- Na4Mg3ZnAs4 (I-42m): PET-OMAD-S (machine-learned potential) GH 19.72 GPa, E_Hill 49.60 GPa, Γ-point frequency of the computational cell's topmost phonon branch 332.6 1/cm, mixing energy relative to NaMgAs and NaZnAs in the P4/nmm structure -0.272 meV/atom, ν_VRH 0.258, polycrystalline longitudinal sound velocity 4.263 km/s
- rhombohedral ZnGeN₂ (zinc germanium nitride) (R3̄m), (0001) in-plane biaxial strain of +2.4%, no out-of-plane cell relaxation: PBE conduction-band effective mass 0.51 m_e
- Au (gold): r²SCAN ρ(300 K) 2.9 uOhm cm; vs measured: resistivity = 2.2 μΩ cm (bulk value)
- cubic BN (boron nitride) (F4̄3m), ε_biax = -1% in the (111) plane: HSE06@PBE computed band-gap energy 5.85 eV; vs measured: unstrained BN (cubic, F-43m): band gap = 6.17 eV (single crystal, indirect, estimated from luminescence, cathodoluminescence)
- cubic TaWMo₂ (Fm3̄m): PBE computed band-gap energy 0.00 eV
- monoclinic AgCuAl₂ (P2/m): PET-OMAD-S (machine-learned potential) mean atomic volume 14.7 A^3/atom
- hexagonal SrPd₅ (P6/mmm), in the SrAg₅ lattice: PBEsol mean distance to the closest neighbouring atom 2.878 Å, average distance from the Pd site to the atoms in its nearest-neighbour shell 2.806 Å
- α-titanium: r²SCAN DOS within ~0.2 eV of EF 0.901 states/eV per atom, average Fermi velocity 3.160 10⁵ m/s, direction-averaged Drude plasma frequency 3.914 eV, basal-plane Drude plasma energy ħω_p 3.849 eV, c-axis Drude plasma frequency 4.040 eV, direction-averaged resistivity scaling figure of merit (ρ0λ) 12.02 10⁻¹⁶ Ω m²; vs measured: plasma energy = 2.52 eV (Drude fit by eye to infrared optical constants)
- rock salt hafnium carbide (Fm3̄m): PBE DOS within ~0.4 eV of EF 0.148 states/eV per atom
- CaC2-type strontium carbide: PBEsol mean atomic volume 18.5 A^3/atom; vs measured: volume = 19.09 Å³/atom (diffraction)
- rhombohedral MgZnO₂ (R3̄m), uniaxial [11̄00] strain of -1.6%: PBEsol bulk modulus K 178 GPa
- ScGaN2 (P3m1): PBEsol mean atomic volume 12.8 A^3/atom
- CsCl-type CoGa: PBEsol bulk modulus K 201 GPa
- trigonal Hf₂NbCN₂ (P3m1): PET-OMat-S (machine-learned potential) (remark: without LO-TO splitting) highest optical phonon frequency at Γ 628 1/cm
- zinc blende SiGe, ε_biax = -0.5% in the (001) plane: PBE mh* (harmonic average over directions) 0.135 m_e, E_strained − E_unstrained 0.517 meV/atom, direction-averaged in-plane stress σip (positive for tension) -0.727 GPa
- rock salt yttrium arsenide (Fm3̄m): LDA mean atomic volume 23.1 A^3/atom; vs measured: volume = 24.21 Å³/atom (diffraction)